Computed values

[PET-OMat-S (machine-learned potential)] ordered Sc₀.₂₅Ga₀.₂₅Al₀.₅N [P3m1], -1% [0001] uniaxial strain: mean atomic volume = 11.8 Å3/atom
[HSE06 hybrid DFT] Ta3Sb2 [R-3m]: mean atomic volume = 21.0 Å3/atom
[rev-vdW-DF2] MoTiSe₂Te₂ [P-6m2]: mean atomic volume = 23.4 Å3/atom
[HSE06+D3(BJ)] PtNbS₂Se₂ [P-3m1]: mean atomic volume = 19.3 Å3/atom
[WC] ordered Mg₀.₅Zn₀.₅Se [P-4m2]: mean atomic volume = 24.2 Å3/atom
[HSE06 hybrid DFT] Sn4SSe3 [Pmmm]: mean atomic volume = 26.4 Å3/atom
[vdW-DF3-opt1] indium antimonide-I, (111)-plane biaxial strain: +1.5%: mean atomic volume = 35.6 Å3/atom; vs measured: unstrained InSb (F-43m): volume = 33.85 Å³/atom (diffraction)
[HSE06 hybrid DFT] Bi₂In₂CuAg [F222] (remark: doubtful: it relaxed to a cell whose proportions differ from the given one's by over 8%): mean atomic volume = 23.9 Å3/atom
[CAM-B3LYP] Ga₂InP₃ [I-4m2]: mean atomic volume = 21.5 Å3/atom
[HSE06 hybrid DFT] IrPd₇ [Fm-3m]: mean atomic volume = 14.7 Å3/atom
[DFT (PBEsol)] V₃Mg₂O₈ [P6₃mc] (remark: doubtful: the cells may differ in a second way, such as a distortion that only some of them made, so their differences needn't come from the stated change): mean atomic volume = 10.3 Å3/atom
[SCAN+rVV10] TiCoAg [I4mm]: mean atomic volume = 14.1 Å3/atom